Simulation summary

Formula	Symmetry	Functional	Calculated min. direct gap [eV]	experimental value
Pb2SnSe3	I4/mmm	LAK	0.429	Pb2SnSe3 (alloy, Fm-3m): band gap = 0.1 eV (film, doped, 2 K, infrared Landau-level magneto-spectroscopy)